Computed values

When AcCuOS (space group Cmme) is calculated with HSE, the calculated bandgap energy is 2.45 eV.

We ran r²SCAN on Ba2BiTaO6 (space group R-3) and found that its calculated bandgap energy is 2.91 eV. Experiment gives Ba2BiTaO6 (R-3) a band gap of 3.2 eV (film, 40 nm, optical absorption).

We ran HSE on CdNaSb (space group Pnma) and found that its calculated E_g (direct) is 0.61 eV.

We ran GGA-PBEsol on Au₂In₂Li₃Na (space group P4̄m2) (wavelength: 633, thickness: 10) and found that its CIELAB b* is 58, its C* value in CIELAB colour space is 58, its solar-weighted absorptance of a planar surface is 23 %, its daylight transmission through a film of thickness 10 nm is 66 % and its photon-energy span of the hyperbolic band is 0.00 eV.

We ran r²SCAN+rVV10 on LiF (space group P42/mnm) and found that its ΔE_f is -3.14 eV per atom. Experiment gives LiF (Fm-3m) a formation enthalpy of -144.7 kcal/mol (298 K).

When Li2Cd3SiAs4 (space group C2) is calculated with HSE, the calculated bandgap energy is 0.91 eV.

When RhSiSr₃ (space group P4/nmm) is calculated with GGA-PBEsol, the ΔE_f is -0.48 eV per atom.

We ran r²SCAN+rVV10 on BiBr₆InRb₂ (space group P1̄) and found that its effective hole mass m_h* along the direction of largest mass is 0.31 m₀, its splitting between the top two valence bands at the VBM is 2.38 eV, its smallest vertical gap to the next band up among states near the conduction band edge is 0.11 eV, its minimum splitting between the top two valence bands near the VBM is 2.22 eV and its mean effective mass m* of the heavier charge carrier is 0.30 m₀.

We ran DD-RSH-CAM on H₂Na₇O₁₂P₃ (space group Pmn2₁) and found that its calculated energy by which the lowest direct gap exceeds the band gap with the DD-RSH-CAM functional is 0.18 eV.

When ClLaO₂Pb (space group Cmcm) is calculated with r²SCAN, the magnetic moment per atom is 0.00 μ_B/atom.

When ThCr2Si2-type As₂BaRu₂ is calculated with r²SCAN, the calculated bandgap energy is 0.00 eV. Experiment gives As2BaRu2 (I4/mmm) a band gap of 0 eV (metallic, no gap).

We ran r²SCAN on Be₃O₄Sr (space group P6̄2c) and found that its ΔE_f is -2.99 eV per atom.

When bismuth zinc titanate (Bi₂ZnTiO₆) (space group I4mm) is calculated with HSE, the calculated E_g (direct) is 3.82 eV.

When TaNbO5 (space group Pmn21) is calculated with PBE+D3, the static dielectric constant κ is 28.4.

When ThSbSe (space group P4/nmm) is calculated with r²SCAN+rVV10, the ρ_calc is 9.02 g/cc, the formation energy with respect to competing phases is 17 meV atom⁻¹, the cohesive energy per atom is 5.42 eV per atom and the N(E_F) is 0.43 per eV per atom.

When GaGeSr₆ (space group P6̄) is calculated with PBEsol, harmonic, the PBEsol frequency of the lowest zone-center optical mode (imaginary given as negative) is 61 1/cm, the highest Γ-point phonon frequency without LO-TO splitting (PBEsol) is 132 1/cm, the PBEsol frequency of the softest cell-doubling mode (negative values denote imaginary modes) is 29 1/cm, the largest imaginary phonon frequency from PBEsol (shown as negative, 0 if none) is 0 1/cm, the maximum phonon frequency (PBEsol) is 140 1/cm and the centroid of the PBEsol phonon density of states is 88 1/cm.